BeO (space group Pnma), compare: structure by DFT (PBEsol) → volume in PBEsol 7.09 Å³ per atom, formation energy in PBEsol -2.762 eV per atom [expt.: BeO (P63mc): volume = 6.90 Å³/atom (diffraction); BeO (bromellite, P63mc): formation enthalpy = -609.4 kJ/mol, or -3.158 eV/atom (298.15 K)]
Ni2GeO4 (space group Fd-3m), temperature: 300 by Boltzmann equation in r2SCAN (remark: without scattering by spins) → mean lattice thermal conductivity at 300 K by the Boltzmann equation in r2SCAN 34.32 W/(m K), lattice thermal conductivity in r2SCAN at 300 K in the worst direction 34.3 W/(m K), ratio of the best direction's lattice thermal conductivity to the worst's at 300 K by the Boltzmann equation in r2SCAN 1.00
LiCuSb (space group F-43m) by phonons alone in r2SCAN, at 300 K → mean free path of electrons at 300 K in r2SCAN 13.3 nm
Ba2MgIrO6 (space group Fm-3m), (210) surface by r2SCAN meta-GGA → surface energy 1.31 J/m2
Mg₂HgCdS₄ (space group I4̄2m), temperature: 300 by r2SCAN meta-GGA → lattice thermal conductivity along c at 300 K by the Boltzmann equation in r2SCAN 2.05 W/(m K)
MgAgAs-type TiPtGe by r2SCAN meta-GGA → volume 17.5 Å³/atom
BeP2 (space group P21/c) by r2SCAN meta-GGA → volume 16.3 Å³/atom
FeGeO₃F (space group Amm2), temperature: 300, grain: 20 by Boltzmann equation in PET-OMat, on a structure that the potential relaxed and DFT didn't → mean lattice thermal conductivity at 300 K by the Boltzmann equation in a learned potential 17.59 W/(m K), lattice thermal conductivity in its best direction at 300 K by the Boltzmann equation in a learned potential 31.87 W/(m K), lattice thermal conductivity in its worst direction at 300 K by the Boltzmann equation in a learned potential 6.91 W/(m K), ratio of the best direction's lattice thermal conductivity to the worst's at 300 K by the Boltzmann equation in a learned potential 4.61, mean lattice thermal conductivity with one isotope of each element at 300 K by the Boltzmann equation in a learned potential 17.89 W/(m K), mean width of the phonons, as a share of their frequency, at 300 K by the Boltzmann equation in a learned potential 1.31 %
OsCuAl₃ (space group P3m1) by r2SCAN, with independent particles → film's extinction coefficient k at 365 nm 1.98, film's refractive index n at 365 nm 2.32
chalcopyrite MgSiP₂ by r2SCAN+rVV10 → magnetic moment 0.00 μB/atom
Tc₇N (space group R3̄) by r2SCAN meta-GGA → magnetic moment 0.00 μB/atom
LiPtAsO₅ (space group P1̄) by r2SCAN meta-GGA → magnetic moment 0.00 μB/atom
Pb₂LaAl₃O₈ (space group Pn3̄m) by DD-RSH-CAM with spin-orbit coupling → theoretical excess of the least direct gap over the band gap by DD-RSH-CAM 0.28 eV
Li2Ni19Si6O32 (space group C2/m) by r2SCAN meta-GGA → shear modulus 103 GPa, Young's modulus 264 GPa
PaTa2B3O12 (space group C2/c) by r2SCAN meta-GGA → shear modulus 96 GPa, Young's modulus 241 GPa
Zr₂SiS₂ (space group P4/nmm), spin-orbit: if heavy by r2SCAN meta-GGA → resistivity at 300 K of a square wire 8 nm wide in r2SCAN, with any correction for spin-orbit coupling 43.1 μΩ cm
Lu6SeS4 (space group C2/m) by r2SCAN meta-GGA → formation energy -1.82 eV/atom
Zr₅C₄O (space group R3̄m) by r2SCAN meta-GGA → resistivity at 300 K of a square wire 8 nm wide in r2SCAN, with any correction for spin-orbit coupling 55.6 μΩ cm, Drude lifetime of the electrons at 300 K in r2SCAN, with any correction for spin-orbit coupling 3.9 fs, phonon-limited resistivity at 77 K by Ziman's formula in r2SCAN, with any correction for spin-orbit coupling 7.49 μΩ cm, plasma energy in r2SCAN, with any correction for spin-orbit coupling 4.42 eV, rise of the phonon-limited resistivity with temperature at 300 K in r2SCAN, with any correction for spin-orbit coupling 0.408 % per K, ratio of the highest to the lowest resistivity by direction 1.99
InBi (space group I41md) by r2SCAN, for the best-conducting or the mean polarisation → energy of the lowest plasmon for the best-conducting or the mean polarisation 11.59 eV
gamma'-MoC by r2SCAN+rVV10 → formation energy 0.04 eV/atom [expt.: MoC (simple hexagonal, P-6m2): formation enthalpy = -8.4 kJ/mol (298 K)]
InGaPb2 (space group P4/nmm) by r2SCAN meta-GGA → density 9.08 g/cm³, cohesive energy 2.66 eV/atom, states at Fermi level 0.503 per eV per atom
Fe2Ga (space group P6222) by r2SCAN meta-GGA → bulk modulus 160 GPa
Sn₂GeO₆ (space group P4₂/mnm), temperature: 300 by Boltzmann equation in r2SCAN → mean lattice thermal conductivity in r2SCAN at 300 K 28.6 W/(m K), lattice thermal conductivity in its worst direction at 300 K by the Boltzmann equation in r2SCAN 26.92 W/(m K), ratio of the best direction's lattice thermal conductivity to the worst's at 300 K by the Boltzmann equation in r2SCAN 1.18, mean width of the phonons, as a share of their frequency, at 300 K by the Boltzmann equation in r2SCAN 0.92 %, share of the lattice thermal conductivity that is tunnelling between modes at 300 K by the Boltzmann equation in r2SCAN 1.55 %
Ba₃Ti₃O₆(BO₃)₂ (space group P31m) by r2SCANh → electronic permittivity 4.10, lowest optical vibration at Γ 76 cm⁻¹, highest vibration at Γ, with the longitudinal shift 1394 cm⁻¹